Calculated properties

At the PBE+D3(BJ) level, a neutral Hg-on-Mg antisite ($\mathrm{Hg_{Mg}}$) (8-fold site) in Mg$_5$Hg$_3$ [P6$_3$/mcm] (Mg-rich case, periodic cell with 32 atoms) (remark: doubtful: it includes the strain energy of another functional's geometry) shows a defect formation enthalpy ΔH$_f$ of 0.94 eV.
At the DFT (PBE) level, Na$_2$LiRh$_3$O$_6$ [C2/m] shows a Voigt–Reuss–Hill shear modulus of 60.38 GPa, a Young's modulus (Voigt–Reuss–Hill average) of 154.8 GPa, a highest Gamma-point phonon wavenumber of the calculated cell of 530.5 1/cm, an excess enthalpy over a mechanical mixture of R$\bar{3}$m NaRhO$_2$ and R$\bar{3}$m LiRhO$_2$ of 14.34 meV/atom, a Hill-averaged Poisson ratio of 0.282 and a longitudinal acoustic velocity (polycrystalline average) of 5.806 km s⁻¹.
At the SevenNet-l3i5 (machine-learned potential) level, SnSi$_2$Ge$_3$(010) [Imm2] (H-capped slab of thickness 6.1 Å) shows an E$_{surf}$ with the bulk solid and H$_2$ molecules as reference states of 0.300 J m-2.
At the DFT (PBE) level, Al$_6$As$_5$P(10$\bar{1}$0) [P31m] (12.1-Å-thick slab) shows an EA of 3.84 eV.
At the r2SCAN meta-GGA level, w-InN(10$\bar{1}$0) (12.4-Å-thick slab) shows a calculated direct gap E$_g$,dir of 0.355 eV. Experimentally, bulk InN (P63mc) has a band gap of 0.7 eV (approximate).
According to PBE0@PBE, In$_2$AlP$_2$Sb(010) [Imm2] (8.5-Å-thick slab) has an EA of 3.48 eV.
At the PBE+D3(BJ) level, 2H-NbS2 [P63/mmc] shows a unit cell dimension a of 3.302 angstrom, a c of 11.87 angstrom, a density ρ of 4.652 g/cm^3, a mean NN distance of 2.464 angstrom and an average layer-to-layer distance of 5.936 angstrom. Experiment gives it a = 3.31 Å (2H) and a density of 4.41 g/cm³ (hexagonal).
At the r2SCAN meta-GGA level, the (001) surface of LaMnSi2 [Cmcm] (4.0 Å film) (remark: doubtful: it includes the strain energy of another functional's geometry) shows a γ$_{surf}$ of 1.24 J m-2.
According to PBEsol+D3, a neutral interstitial H atom ($\mathrm{H_{i}}$) in willemite-II Si$_3$N$_4$ (N-rich case, periodic cell with 28 atoms) (remark: doubtful: it includes the strain energy of another functional's geometry) has a defect formation enthalpy ΔH$_f$ of 2.63 eV.
At the DFT (PBEsol) level, a neutral Al-on-In antisite ($\mathrm{Al_{In}}$) (site 1 of 2) in In$_2$GaAl$_2$N$_5$ [R3m] (30-atom supercell, referenced to the pure elements) shows a defect formation enthalpy ΔH$_f$ of -3.32 eV.
According to DFT (PBE), rock-salt CsI(001) (15.3-Å-thick slab) has an EA of 1.46 eV. As measured, CsI (Pm-3m) has an electron affinity of 0.1 eV.
At the DFT (PBE) level, a neutral Re interstitial in MoRe3S4Te4 [R3m] (48-atom cell, from the pure elements) (remark: doubtful: it includes the strain energy of another functional's geometry) shows a defect formation enthalpy ΔH$_f$ of 3.73 eV.
According to PBEsol+D3, a Mg-on-Al substitution ($\mathrm{Mg_{Al}}$) in GaAlPSb [R3m] (substitution level 1/7) (remark: doubtful: it includes the strain energy of another functional's geometry) has an energy of substitution of -0.57 eV.
According to PET-MAD-S 1.6 (machine-learned potential), Al$_2$GaPAs$_2$ [P1] has a cell volume per atom of 22.1 Å³ per atom.
According to DFT (PBEsol), Si$_2$CGe [R3m] has a unit cell dimension a of 3.393 angstrom and a c of 35.72 angstrom.
According to DFT (PBE), a neutral interstitial Li atom ($\mathrm{Li_{i}}$) in Sn$_2$SiC [R3m] (28-atom supercell) has an electronic density of states near the Fermi level (within about 0.4 eV) of 0.257 states/eV per atom.
According to DFT (PBE), a Si-on-B substitution ($\mathrm{Si_{B}}$) in GaBP$_2$ [R3m] (25% silicon-substituted, +1% equibiaxial strain in (0001) ∥ cubic {111}) has a unit cell dimension a of 3.581 angstrom, a c of 17.99 angstrom, an average distance from the impurity site to the 4 nearest atoms of 2.287 angstrom and a change in cell volume per atom of 1.812 %.
According to PET-OMAD-S (machine-learned potential), Ga4AsP3 [P-43m] has a bulk modulus of 74 GPa.
At the optB88-vdW level, a sheet of As [Cmce] (1 layer) shows a VBM depth below vacuum of 4.75 eV.
At the DFT (PBEsol) level, P substituting for N (site 2 of 2) in Hf5C2N3 [C2/m] (1 in 9) shows an electronic density of states near the Fermi level (within about 0.4 eV) of 0.243 states/eV per atom.
According to DFT (PBEsol), a neutral Mg-on-Ga antisite ($\mathrm{Mg_{Ga}}$) in normal spinel MgGa$_2$O$_4$ (28-atom supercell) has a mean radial displacement of the defect's first coordination shell (positive outward) of 0.065 angstrom and a greatest distance moved by any host atom of 0.080 angstrom.
At the DFT (PBE) level, an Ag-on-Ir substitution ($\mathrm{Ag_{Ir}}$) in LaIrIn$_5$ [P4/mmm] (substitution level 1/4) shows an electronic density of states near the Fermi level (within about 0.4 eV) of 0.385 states/eV per atom.
At the PET-OMat-S (machine-learned potential) level, a nanosheet of In$_5$GaTe$_2$Se$_4$ shows a formation enthalpy of -0.46 eV/atom.
According to PET-OMat-S (machine-learned potential), GeCSi$_6$(010) [Cm] (3.7-Å-thick slab) has a γ$_{surf}$ of 0.99 J m-2.
According to AM05, a Ge-on-P substitution ($\mathrm{Ge_{P}}$) (next to 1 Al and 3 In) in In$_3$AlP$_2$As$_2$ [R3m] (with 25% germanium) has a calculated occupied-unoccupied gap of 0.000 eV.
At the DFT (PBEsol) level, a (110) thin film of MnCo$_2$Si (thickness of about 8 Å, with substitution of the outermost Co by Rh) shows a net magnetic moment μ of 1.05 μB/atom.
According to MACE-MPA-0+D3(BJ) (machine-learned potential), Ga$_6$As$_5$N [P31m] has a longitudinal acoustic velocity (polycrystalline average) of 4.534 km s⁻¹, a polycrystalline shear wave velocity of 2.438 km s⁻¹ and a Debye temperature from elastic wave velocities of 295.9 K.
According to DFT (PBEsol), CdAl$_4$(10$\bar{1}$1) [R$\bar{3}$m] (10.0-Å-thick slab) has a work function of 4.06 eV.
According to DFT (PBEsol), CoGe [Pm-3m] has a net magnetic moment μ of 0.35 μB/atom.
At the DFT (PBE) level, a Se-on-N substitution ($\mathrm{Se_{N}}$) in Li$_3$N [P6/mmm] (+1% biaxial strain in the (0001) plane, 1/8 doping) shows a calculated width of the largest electronic gap close to E$_F$ of 0.792 eV and a calculated occupied-unoccupied gap of 0.000 eV. In experiments on undoped Li3N (hexagonal alpha-Li3N, P6/mmm), the band gap is 2.18 eV (single crystal, optical measurement).
According to DFT (PBE), a Li-on-Ni substitution ($\mathrm{Li_{Ni}}$) in L11 NiCu (with 25% lithium) (remark: doubtful) has an electronic density of states near the Fermi level (within about 0.4 eV) of 0.759 states/eV per atom.
According to DFT (PBE), anatase-type ZrO$_2$(001) (5.3-Å-thick slab) (remark: doubtful: it includes the strain energy of another functional's geometry) has a γ$_{surf}$ of 1.08 J m-2. Experiment gives ZrO2 (monoclinic, P21/c) a mean surface energy of 3.4 J/m² (surface enthalpy, anhydrous surface, averaged over facets, calorimetry on nanoparticles).